Benchmark for LiB5O7(OH)2 (P21/c)

### Volume
| source | value | notes |
|---|---|---|
| r2SCAN meta-GGA | 9.96 Å³/atom | calculated |
| experiment | 10.04 Å³/atom | diffraction |